{"formula": "AlGa", "sg": "No. 166", "case": "lattice parameters set to MgGa values", "xc": "PBEsol", "resistivity from phonons at 300 K (in the basal plane) [μΩ cm]": 12.46, "resistivity from phonons at 300 K (along c) [μΩ cm]": 10.58, "electron-phonon coupling constant λ": 1.523, "electrons' mean free path at 300 K [nm]": 5.261}
{"formula": "Sr2Ca3Bi2O2", "sg": "P-4m2", "xc": "optB86b-vdW", "mean electron effective mass [m_e]": 0.16}
{"formula": "CsLaS2", "sg": "R-3m", "case": "on the lattice of CsErS2", "xc": "HSE06", "calculated band gap [eV]": 3.00}
{"formula": "ScPdAg", "sg": "Cmcm", "xc": "HSE12s", "volume [Å³/atom]": 17.8}
{"formula": "B20 GeRu", "sg": "No. 198", "case": "under uniaxial strain of -2% in the [001] direction", "xc": "r2SCAN0", "remark": "doubtful", "calculated band gap [eV]": 1.26, "experimental value": "unstrained GeRu (B20 cubic, P213): band gap = 0.15 eV (ceramic, electrical resistivity)"}
{"formula": "N2O2Pt", "sg": "No. 166", "xc": "r2SCAN+D3(BJ)", "volume [Å³/atom]": 13.4}
{"formula": "IrNi", "sg": "No. 166", "xc": "SCAN", "volume [Å³/atom]": 12.1}
{"formula": "Mg2Na2O7Si2", "sg": "No. 162", "xc": "PBEsol", "remark": "doubtful: two programs disagree under PBEsol", "lowest optical phonon at the zone centre (negative if imaginary) [cm⁻¹]": 17.94}
{"formula": "CoTi2", "sg": "No. 139", "xc": "HISS", "calculated band gap [eV]": 0.00, "experimental value": "CoTi2 (Fd-3m): band gap = 0 eV (a metal, no gap)"}
{"formula": "ScCo2Zr", "sg": "Fm-3m", "xc": "PET-OMat-S (machine-learned potential)", "lowest optical phonon at the zone centre (negative if imaginary) [cm⁻¹]": 151.8}
{"formula": "Cl4NaOTa", "sg": "No. 5", "case": "(100) plane strained biaxially by -1.6%", "xc": "MS-PBEl", "calculated band gap [eV]": 2.98}
{"formula": "CuFeHf2", "sg": "No. 225", "xc": "RPA@PBEsol", "remark": "doubtful: it includes the strain energy of another functional's geometry", "formation energy [eV/atom]": -0.18}